[revPBE+D3(BJ)] Sn2GeSiO8 (C2/m): calculated widest gap near the Fermi level = 1.185 eV, calculated gap between filled and empty levels = 1.185 eV
[LAK] Ge2 Si1 (F222, no. 22), neutral Si(Ge) (next to 2 Ge and 2 Si), in-plane biaxial strain of -1%, (110) orientation (pseudocubic {100}), 30-atom simulation cell: calculated widest gap near the Fermi level = 0.910 eV, calculated gap between filled and empty levels = 0.910 eV
[mBJ] cubic diamond (carbon), P(C), substitution level 1/54: calculated widest gap near the Fermi level = 4.608 eV, calculated gap between filled and empty levels = 0.000 eV [measured: undoped C (diamond, Fd-3m): band gap = 5.4 eV (0 K)]
[HSE06@PBE] rutile germanium oxide (P42/mnm, no. 136), P(O), -2% (001) epitaxial strain, dopant fraction 1/16: calculated widest gap near the Fermi level = 1.264 eV, calculated gap between filled and empty levels = 1.264 eV, net spin moment of the cell = 1 μB, largest spin moment on one atom = 0.304 μB [measured: undoped GeO2 (rutile, P42/mnm): band gap = 4.68 eV (10 K, optical absorption)]
[HSE06@PBE] TeO3 (R-3c), N substituting for O, 1 in 24: calculated widest gap near the Fermi level = 1.780 eV, calculated gap between filled and empty levels = 1.780 eV, net spin moment of the cell = 1 μB, largest spin moment on one atom = 0.326 μB [measured: undoped TeO3 (VF3-type rhombohedral (phase I, beta-TeO3), R-3c): band gap = 3.25 eV (powder)]
[PBE+D3(BJ)] NaInO2 (R-3m): calculated widest gap near the Fermi level = 2.031 eV, calculated gap between filled and empty levels = 2.031 eV [measured: band gap = 3.9 eV (powder)]
[PBE0] Al2 Ga1 N3 (P3m1, no. 156), C(N) (site 2 of 6), 16.7% C doping: calculated widest gap near the Fermi level = 2.041 eV, calculated gap between filled and empty levels = 0.000 eV [measured: Al2 Ga1 N3 (alloy, P63mc): band gap = 4.87 eV (film, optical transmittance and reflectance)]
[HSE06 hybrid DFT] ScAl3C3 (P63/mmc), neutral O interstitial, 42-atom cell: calculated widest gap near the Fermi level = 0.647 eV, calculated gap between filled and empty levels = 0.000 eV
[rSCAN] Mo1 Se2 Te2 W1 (P-6m2, no. 187), Ta(W), substitution level 1/4: calculated widest gap near the Fermi level = 0.561 eV, calculated gap between filled and empty levels = 0.000 eV
[HSE06@PBE] tin(IV) nitride (P31c, no. 159), C(N) (site 4 of 4), substitution level 1/16: calculated widest gap near the Fermi level = 1.438 eV, calculated gap between filled and empty levels = 1.438 eV, net spin moment of the cell = 1 μB, largest spin moment on one atom = 0.254 μB [measured: undoped Sn3N4 (Fd-3m): band gap = 1.6 eV (powder, soft X-ray absorption and emission spectroscopy)]
[DFT-LDA] S1 Se1 Zr1, Sb(S) in a sheet, substitution level 1/12: calculated widest gap near the Fermi level = 0.377 eV, calculated gap between filled and empty levels = 0.000 eV
[DFT (PBEsol)] GeSi2O6 (C2), neutral Ge vacancy, 36-atom cell: calculated widest gap near the Fermi level = 3.521 eV, calculated gap between filled and empty levels = 0.339 eV
[LDA+U] barium titanium oxide (P4mm, no. 99), F(O) (5-fold site), -2.4% (001) epitaxial strain, dopant fraction 1/18: calculated widest gap near the Fermi level = 2.127 eV, calculated gap between filled and empty levels = 0.000 eV [measured: undoped BaTiO3 (P4mm): band gap = 3.1 eV (bulk)]
[HSE06 hybrid DFT] Hf2 O8 Ti1 Zr1 (I-4, no. 82), neutral Zr(Hf) (4-fold site), supercell of 24 atoms: calculated widest gap near the Fermi level = 5.119 eV, calculated gap between filled and empty levels = 5.119 eV
[DFT-LDA] stannous oxide (Pmn21, no. 31): calculated widest gap near the Fermi level = 1.153 eV, calculated gap between filled and empty levels = 1.153 eV [measured: SnO (P4/nmm): band gap = 0.7 eV]
[HSE06 hybrid DFT] Al2 Ga2 O8 Sn1 (C2/m, no. 12), neutral V(Al), supercell of 39 atoms: calculated widest gap near the Fermi level = 2.379 eV, calculated gap between filled and empty levels = 1.337 eV, net spin moment of the cell = 3 μB, largest spin moment on one atom = 0.699 μB
[PBE+D3(BJ)] cubic barium tin oxide: calculated widest gap near the Fermi level = 0.822 eV, calculated gap between filled and empty levels = 0.822 eV [measured: band gap = 2.97 eV (cubic perovskite, single crystal, 300 K, STEM-EELS)]
[r2SCAN meta-GGA] perovskite potassium trifluoronickelate, Tl(K), substitution level 1/6: calculated widest gap near the Fermi level = 3.050 eV, calculated gap between filled and empty levels = 3.050 eV [measured: undoped KNiF3 (cubic perovskite, Pm-3m): band gap = 6.2 eV (approximate value)]
[DFT-LDA] zinc-blende ZnSe (F-43m), Al substituting for Zn, 1 in 16: calculated widest gap near the Fermi level = 1.050 eV, calculated gap between filled and empty levels = 0.000 eV [measured: undoped ZnSe (F-43m): band gap = 2.8 eV (bulk)]
[PBEsol0] cubic SrTiO3 (Pm-3m): calculated widest gap near the Fermi level = 3.953 eV, calculated gap between filled and empty levels = 3.953 eV [measured: band gap = 3.1 eV (perovskite, indirect)]
[optB86b-vdW] Ge1 S1 Se1 Sn1 (R3m, no. 160), neutral V(Ge), supercell of 28 atoms: calculated widest gap near the Fermi level = 0.399 eV, calculated gap between filled and empty levels = 0.000 eV
[DFT (PBE)] BiScSeTe2, neutral Bi vacancy in a sheet, 20-atom cell: calculated widest gap near the Fermi level = 0.641 eV, calculated gap between filled and empty levels = 0.000 eV
[PBE0@PBE] Al6 N8 Sn1 Zn1 (Pm, no. 6): calculated widest gap near the Fermi level = 4.270 eV, calculated gap between filled and empty levels = 4.270 eV
[DFT-LDA] C5 Ge1 Si5 Sn1 (R3, no. 146), P(Si) (site 2 of 3), substitution level 1/10: calculated widest gap near the Fermi level = 0.943 eV, calculated gap between filled and empty levels = 0.000 eV
[DFT-LDA] Ca1 I1 P1 Zn1 (R3m, no. 160), neutral V(Zn), supercell of 28 atoms: calculated widest gap near the Fermi level = 1.459 eV, calculated gap between filled and empty levels = 0.000 eV
[r2SCAN meta-GGA] Cd2 Ge1 O6 Sn1 (R3, no. 146): calculated widest gap near the Fermi level = 1.490 eV, calculated gap between filled and empty levels = 1.490 eV
[mBJ] ordered Ge0.5Si0.5O2 (Cmmm, no. 65), Sb(Si), substitution level 1/4: calculated widest gap near the Fermi level = 2.708 eV, calculated gap between filled and empty levels = 0.000 eV
[HSE06 hybrid DFT] LiRhO2 (I41/amd), Cd substituting for Li, 1 in 8: calculated widest gap near the Fermi level = 2.165 eV, calculated gap between filled and empty levels = 0.000 eV
[HSE06 hybrid DFT] WMoSe4 (P-6m2), neutral Se vacancy (next to 3 Mo), 24-atom cell: calculated widest gap near the Fermi level = 0.636 eV, calculated gap between filled and empty levels = 0.636 eV [measured: Mo0.5W0.5Se2 (monolayer, P63/mmc): optical gap = 1.65 eV (monolayer, 12 K, photoluminescence)]
[HSE06@PBE] C5 Pb2 Si3 (C2, no. 5): calculated widest gap near the Fermi level = 2.457 eV, calculated gap between filled and empty levels = 2.457 eV
[mBJ] ordered W0.5Mo0.5O3 (P4mm, no. 99), Ta(W), substitution level 1/4: calculated widest gap near the Fermi level = 1.257 eV, calculated gap between filled and empty levels = 0.000 eV
[HSE06@PBE] Ba2 Bi1 O6 Ta1 (R-3, no. 148), Si(Bi), substitution level 1/4 (remark: doubtful): calculated widest gap near the Fermi level = 1.952 eV, net spin moment of the cell = 1 μB, largest spin moment on one atom = 0.274 μB [measured: Ba2 Bi1 O6 Ta1 (R-3): band gap = 3.2 eV (film, 40 nm, optical absorption)]